Calculated properties

* Sc2TaRh9 [P4/mmm], neutral Ta vacancy, 48-atom cell: r²SCAN density of states within about 0.4 eV of the Fermi level 0.881 states/eV per atom
* BaMg5Pt2 [Immm, No. 71], (0 1 0) slab, film thickness 12.2 Å: r²SCAN+SOC (remark: doubtful: it includes the strain energy of another functional's geometry) surface energy 0.77 J/m2
* MnGa12 [Im-3, No. 204]: PBEsol+DMFT largest lasting moment of a d shell in the paramagnet 1.817 μB, largest instantaneous moment of a d shell 2.686 μB
* ordered Si0.5Ge0.5 [R3, No. 146], Ge_Si^0 (next to 2 Ge and 2 Si), simulation box of 32 atoms: r²SCAN mean outward shift of the defect site's first shell of neighbours 0.044 Å, largest shift of a host atom 0.046 Å
* ordered Hf0.8Ti0.2N [I4/m, No. 87], (1 0 0) slab, film thickness 7.0 Å: MS1 (remark: doubtful: it includes the strain energy of another functional's geometry) surface energy 2.00 J/m2
* MgTiNi2Sb2 [I-42d, No. 122], Te_Sb, 25% Te substitution: HSE06 calculated widest gap near the Fermi level 0.383 eV, calculated gap between filled and empty levels 0.000 eV; vs experiment: undoped MgTiNi2Sb2 (alloy, F-43m): band gap = 0.22 eV (thermal activation of electrical conductivity)
* YScGa2N4 [P2/m, No. 10], N_Sc^0, 32-site supercell, all Δμ = 0 relative to the elemental phases: r²SCAN defect formation energy 7.24 eV
* Ba2WO5 [Pnma], V substituting for W, 1 in 4: M05-2X (remark: doubtful) calculated widest gap near the Fermi level 4.391 eV; vs experiment: undoped Ba2WO5 (Pnma): band gap = 3.9 eV (powder, UV-vis diffuse reflectance)